Computed values

At the PBE+D3 level, a sheet of gamma-In2S3 (P-3m1) (3 layers) shows an ionisation energy of 6.71 eV.
According to r2SCAN meta-GGA, orthorhombic CdP<sub>2</sub>(0 1 0) surface (5.5 Å film) has an ionisation energy of 4.52 eV.
At the DFT (PBE) level, LaYO<sub>3</sub>(11-20) surface (No. 164) (3.8 Å film) shows an ionisation energy of 4.09 eV.
According to PBE+D3(BJ), a sheet of CdCl2 (R-3m) (4 layers) has an ionisation energy of 7.93 eV.
According to HSE06@PBE, ordered Ga<sub>0.75</sub>Al<sub>0.25</sub>As(11-20) surface (No. 156) (6.0 Å film) has an ionisation energy of 5.76 eV.
At the revPBE+D3(BJ) level, the (11-20) surface of CuPt-ordered GaAlAs2 (R3m) (12.1 Å film) shows an ionisation energy of 5.07 eV.
At the DFT-LDA level, a 2D form of ordered Sn<sub>0.75</sub>Ge<sub>0.25</sub>O (No. 4) (1 layer) (remark: doubtful) shows an ionisation energy of 5.33 eV.
According to r2SCAN meta-GGA, Ga<sub>3</sub>PAs<sub>2</sub>(10-10) surface (No. 186) (10.2 Å film) has an ionisation energy of 5.15 eV.
At the DFT-LDA level, a 2D form of Ge<sub>5</sub>SiP<sub>6</sub> (No. 8) (1 layer) shows an ionisation energy of 5.80 eV.
At the rev-vdW-DF2 level, a 2D form of Sn<sub>3</sub>Ge<sub>5</sub>S<sub>4</sub>Se<sub>4</sub> (No. 6) (2 layers) (remark: doubtful) shows an ionisation energy of 4.90 eV.
At the PW91 level, a 2D form of As<sub>2</sub>Se<sub>3</sub> (No. 12) (1 layer) shows an ionisation energy of 5.16 eV.
Experiment gives GeSe (orthorhombic (GeS-type, Pnma)) an ionisation energy of 5.47 eV (photoemission). According to HSE06@PBE, a 2D form of α-GeSe (No. 62) (3 layers) has an ionisation energy of 4.82 eV.
At the DFT (PBEsol) level, NiNbO<sub>4</sub>(0 0 1) surface (No. 13) (9.9 Å film) shows an ionisation energy of 7.00 eV.
According to DFT (PBEsol), tetragonal LaOCl(1 0 0) surface (No. 129) (10.2 Å film) has an ionisation energy of 5.54 eV.
According to r2SCAN meta-GGA, the (100) surface of Ga3NAs2 (Imm2) (7.6 Å film) has an ionisation energy of 5.46 eV.
At the HSE06@PBE level, hexagonal GeO<sub>2</sub>(0001) surface (11.5 Å film) shows an ionisation energy of 9.73 eV.
According to HSE06@PBE, a sheet of YLuCl6 (C2) (1 layer) has an ionisation energy of 9.33 eV.
At the PBE+D3(BJ) level, a 2D form of PbSnO<sub>2</sub> (No. 129) (5 layers) (remark: doubtful) shows an ionisation energy of 3.37 eV.
At the DFT (PBEsol) level, a neutral vacant sulfur site (3-fold site) in a sheet of TiS<sub>3</sub> (32-atom cell) (remark: doubtful) shows an ionisation energy of 5.51 eV.
According to AM05, In<sub>2</sub>NAs(11-20) surface (No. 156) (3.9 Å film) has an ionisation energy of 4.96 eV.
According to r²SCAN+D3(BJ), NaCl-type KH(0 0 1) surface (22.4 Å film) has an ionisation energy of 4.04 eV.
According to DFT (PBEsol), InN(10-10) surface (12.3 Å film) has an ionisation energy of 5.18 eV.
At the PW91 level, the (010) surface of SnGeO4 (Cmmm) (10.0 Å film) shows an ionisation energy of 7.12 eV.
At the r2SCAN meta-GGA level, a (100)-oriented film of Y<sub>2</sub>O<sub>3</sub> (about 11 Å thick, with S for the outermost O) shows an ionisation energy of 5.56 eV.